DFT results

crystal; space group; case; experiment; method; remark; result
pyrochlore Sc2Si2O7; -; at a pressure of 6 GPa; -; PBEsol; -; directional harmonic mean hole mass ⟨1/mh*⟩⁻¹ 1.359 m₀
CSiO4; F-43m; -; -; MACE-MPA-0 (machine-learned potential); without LO-TO splitting; maximum zone-center phonon frequency (no LO-TO splitting) 1299 cm⁻¹
CoCu7In4; P-3m1; -; -; PBEsol; -; near-Fermi-level density of states (DOS, window half-width ≈ 0.4 eV) 0.385 states/eV per atom
HfNb4N5; Immm; at a pressure of 10 GPa; -; PBEsol; -; V/N 10.4 Å³/atom
TiWO4; Cmmm; (001) biaxial strain, ε = -2.4%; -; revPBE; -; near-Fermi-level density of states (DOS, window half-width ≈ 0.2 eV) 0.660 states/eV per atom
ordered Hf0.5Ti0.5Te2; P-3m1; uniaxially strained by -1.5% along [11-20]; -; PBE+D3(BJ); -; "a 3.787 angstrom; lattice constant c 12.97 angstrom; calculated density 7.663 g/cc; avg. NN distance rNN 2.804 angstrom; shortest Ti–neighbor distance in the first coordination shell 2.757 angstrom; longest Ti bond length in the first coordination shell 2.768 angstrom"
Li2GeMoO6; R-3; at a pressure of 6 GPa; -; rSCAN; -; directional harmonic mean hole mass ⟨1/mh*⟩⁻¹ 1.872 m₀
BaCaSb4; Pm; +1.6% biaxial strain in the (001) plane, other dimensions held; -; PBE; doubtful; near-Fermi-level density of states (DOS, window half-width ≈ 0.2 eV) 0.223 states/eV per atom
Sr2LaTaP4; C2/m; -; -; PBEsol; -; V/N 23.6 Å³/atom
4H-ZnS; -; -; band gap 3.85 eV (4H); PBE; -; calculated minimum vertical band gap 2.033 eV
InS; C2/m; (010) biaxial strain, ε = +3%; unstrained InS (Pnnm): volume 23.29 Å³/atom (diffraction); PBE+D3(BJ); -; V/N 23.9 Å³/atom
wurtzite AlAs; P63mc; at the lattice parameters of GaAs; unstrained AlAs (F-43m): Poisson's ratio 0.27; PBEsol; doubtful; VRH Poisson's ratio 0.275
Hf2GeSiO8; I-4m2; -; -; PBE; -; V/N 11.4 Å³/atom
WTa3O8; Cmmm; -; -; MACE-MPA-0 (machine-learned potential); doubtful: it relaxed to a cell whose proportions differ from the given one's by over 8%; lowest zone-centre optic mode frequency (negative when imaginary) 45.67 cm⁻¹
PtPdNi2Si4; Pm; -; -; PBEsol; -; V/N 13.3 Å³/atom
NbNi9Al2; P4/mmm; uniaxially strained by +1.5% along [100]; -; PW91; doubtful; near-Fermi-level density of states (DOS, window half-width ≈ 0.4 eV) 0.498 states/eV per atom